hcp Pb (P63/mmc): theory against experiment

Lattice constant a: measured: 3.48 Å (diffraction) | calculated: r2SCAN meta-GGA 3.483 Å; DFT (PBE) 3.537 Å; DFT (PBEsol) 3.44 Å